DFT results

According to MACE-MPA-0 (machine-learned potential), orthorhombic AlSi2S6 (#21) (remark: doubtful: it relaxed to a cell whose proportions differ from the given one's by over 8%) has an enthalpy of formation of -0.5 eV/atom. At the WC level, monoclinic Ti2Nb3VN6 (#8) (remark: doubtful: it includes the strain energy of another functional's geometry) shows an enthalpy of formation of -1.6 eV/atom. According to LDA, tetragonal Sc4CuAgAl2 (#123) has an enthalpy of formation of -0.4 eV/atom. According to PBEsol, trigonal Pt2In3 (#164) (remark: doubtful: it includes the strain energy of another functional's geometry) has an enthalpy of formation of -0.5 eV/atom. At the PET-OMat-S (machine-learned potential) level, orthorhombic Ni5AgSn2 (#38) shows an enthalpy of formation of -0.1 eV/atom. According to r2SCAN, tetragonal Eu2SnTiO6 (#123) (remark: doubtful: it includes the strain energy of another functional's geometry) has an enthalpy of formation of -3.0 eV/atom. At the SevenNet-l3i5 (machine-learned potential) level, monoclinic HfTi2N3 (#10) shows an enthalpy of formation of -1.8 eV/atom. At the PET-OMAD-S (machine-learned potential) level, a free-standing 2D crystal of Ta2Te3Se shows an enthalpy of formation of -0.4 eV/atom. In experiments on LiNbO3 (R3c), the formation enthalpy is -1338 kJ/mol. According to SevenNet-l3i5 (machine-learned potential), ilmenite-type LiNbO3 (#148) has an enthalpy of formation of -2.5 eV/atom. At the LDA level, orthorhombic Ti2SiGeO8 (#44) (remark: doubtful: it includes the strain energy of another functional's geometry) shows an enthalpy of formation of -3.0 eV/atom. According to PBE, CrTiHfN3 (P3m1) has an enthalpy of formation of -1.3 eV/atom. According to PBE+U, EuMn6Ga2Sn4 (P6/mmm) has an enthalpy of formation of -0.1 eV/atom. According to MACE-MPA-0 (machine-learned potential), orthorhombic BaCaMg2Zn2 (#38) has an enthalpy of formation of -0.1 eV/atom. At the r2SCAN+rVV10 level, orthorhombic La2PdAuSi4 (#38) (remark: doubtful: it includes the strain energy of another functional's geometry) shows an enthalpy of formation of -0.6 eV/atom. Experiment gives HfO2 (monoclinic, P21/c) a formation enthalpy of -1144.7 kJ/mol (298 K). According to MACE-MPA-0+D3(BJ) (machine-learned potential), rutile HfO2 has an enthalpy of formation of -3.8 eV/atom. At the PET-OMat-S (machine-learned potential) level, tetragonal ScAgC2 (#129) shows an enthalpy of formation of 0.2 eV/atom. According to PET-OMat-S (machine-learned potential), TiMoN2 (P3m1) has an enthalpy of formation of -1.0 eV/atom. According to PBE, cubic TaRu2Ag (#225) has an enthalpy of formation of 0.1 eV/atom. When Ni2MnIn (Fm-3m) is measured, the formation enthalpy is -98 kJ/mol (give or take 0.021, by direct reaction calorimetry). According to PBE, Ni2MnIn (Fm-3m) has an enthalpy of formation of -0.1 eV/atom. At the PBEsol level, cubic Ac2ZnGe (#225) shows an enthalpy of formation of -0.4 eV/atom. According to PET-OMat-S (machine-learned potential), Rb5AgSe3 (P-62m) has an enthalpy of formation of -0.8 eV/atom. At the PBE level, orthorhombic Ti2NbTaSi4 (#47) shows an enthalpy of formation of -0.4 eV/atom. At the PET-MAD-S 1.6 (machine-learned potential) level, LiCu3Si2 (P-3m1) shows an enthalpy of formation of 0.2 eV/atom. According to PBE+D4, cubic Cu6NBr3 (#225) has an enthalpy of formation of 0.2 eV/atom. At the SevenNet-0 (machine-learned potential) level, monoclinic Cd3In2GeO8 (#8) shows an enthalpy of formation of -1.4 eV/atom. At the PET-OMat-S (machine-learned potential) level, GaAlN2 (P3m1) (P3m1 order with 33% unlike pairs) shows an enthalpy of formation of -1.0 eV/atom. According to PBEsol, PbAl2HfO6 (Imm2) (remark: doubtful: it includes the strain energy of another functional's geometry) has an enthalpy of formation of -2.7 eV/atom. At the rev-vdW-DF2 level, hexagonal SnMoTe4 (#187) shows an enthalpy of formation of -0.1 eV/atom. At the r2SCAN level, TaRe (Cmmm) shows an enthalpy of formation of -0.3 eV/atom. According to PBE, monoclinic HfV2O6 (#5) has an enthalpy of formation of -2.7 eV/atom. According to r2SCAN, Sn2PbSi5 (Cmm2) has an enthalpy of formation of 0.2 eV/atom. At the optB88-vdW level, rhombohedral Hf4Pt3NiGe4 (#160) (remark: doubtful: it includes the strain energy of another functional's geometry) shows an enthalpy of formation of -0.9 eV/atom.